DFT results

DFT-r2SCAN gives the (110) surface of MgIn2SnN4 (I-42m) a surface energy σ of 1.67 J/m^2.
DFT-HSE06 predicts that kyawthuite (BiSbO4) (temperature: 300) has a lattice part of the thermal conductivity parallel to c at room temperature (Boltzmann transport theory, HSE06 hybrid DFT) of 9.55 W/(m K).
DFT-r2SCAN predicts that cubic ZnTe (No. 216) has a lattice contribution to the thermal conductivity along a at room temperature (Boltzmann transport, r2SCAN functional) of 19.12 W/(m K), a κL along b at room temperature (r2SCAN, phonon BTE) of 19.12 W/(m K), a phonon thermal conductivity along the c axis at room temperature from r2SCAN Boltzmann transport calculations of 19.12 W/(m K), a r2SCAN BTE mean free path Λ50 at 50% thermal conductivity accumulation at room temperature of 461.8 nm, an isotopically pure average lattice thermal conductivity at room temperature (r2SCAN, BTE) of 19.95 W/(m K) and a Γ_4ph/Γ_total of heat-carrying phonons at room temperature (r2SCAN, BTE) of 23.0 %. Experiment gives it a thermal conductivity of 0.18 W/(cm K) (300 K, lattice part).
r²SCAN's bands fitted to HSE06's (without spin-orbit coupling) gives MgZnSi2As4 (I-4) (temperature: 600, bands: hse06, carriers: holes, doping: 19) an input band gap at the HSE06 level of 1.81 eV.
DFT-r2SCAN gives the (203) surface of Sc3GaS (Pnma) a workfunction of 3.41 eV.
DFT-r2SCAN gives orthorhombic Fe4Ni (No. 69) a cell volume per atom of 11.5 A^3/atom.
DFT-r2SCAN predicts that the (011) surface of Cu2ZnGeTeS3 (P1) has a surface energy σ of 0.43 J/m^2.
DFT-r2SCAN gives the (001) tetragonal Ba3Lu2O5Te surface (No. 123) an ionization energy of 5.80 eV.
PBE0 gives scheelite-type LiBiF4 a magnetic moment of 0.00 Bohr magnetons per atom.
DFT-r2SCAN predicts that the (0001) surface of ScInTe3 (R3m) has a surface energy σ of 0.08 J/m^2.
DFT-HSE06 gives monoclinic MnSb2Se4 (No. 12) a calculated E_gap of 1.30 eV. In the lab, MnSb2Se4 (C2/m) shows a band gap of 0.31 eV (powder, infrared diffuse reflectance).
DFT-r2SCAN predicts that Li2CoIn8 (P4/mmm) has a crystal density of 6.88 g/cm^3, a formation energy with respect to competing phases of 23 meV per atom, a cohesive energy per atom of 2.59 eV atom⁻¹ and an electronic density of states at the Fermi level N(EF) of 0.35 per eV per atom.